r2SCAN meta-GGA gives rhombohedral anhydrous sodium alum (#148) an atomic volume of 11.6 Å³ per atom.
r2SCAN+rVV10 gives anti-ReO3-type trisodium nitride an atomic volume of 25.9 Å³ per atom. In the lab, it shows a volume of 26.37 Å³/atom (293 K, diffraction).
HSE06 hybrid DFT gives kalsilite (AlKSiO₄) (#173) an atomic volume of 14.6 Å³ per atom. In the lab, AlKSiO4 (P63) shows a volume of 14.35 Å³/atom (diffraction).
r2SCAN+D4 predicts that trigonal Bi₃Pt₂Rh (#156) has an atomic volume of 23.3 Å³ per atom.
r2SCAN meta-GGA gives orthorhombic MoAgLiO₄ (#74) an atomic volume of 12.8 Å³ per atom.
r2SCAN meta-GGA gives hexagonal GaInSrP₂ (#186) an atomic volume of 24.4 Å³ per atom.
r2SCAN+rVV10 predicts that hexagonal Ga₂Rh₃Y (#191) has an atomic volume of 16.7 Å³ per atom.
DFT-LDA gives 1T-titanium(IV) telluride (#164) an atomic volume of 24.6 Å³ per atom. Experiment gives it a volume of 26.76 Å³/atom (diffraction).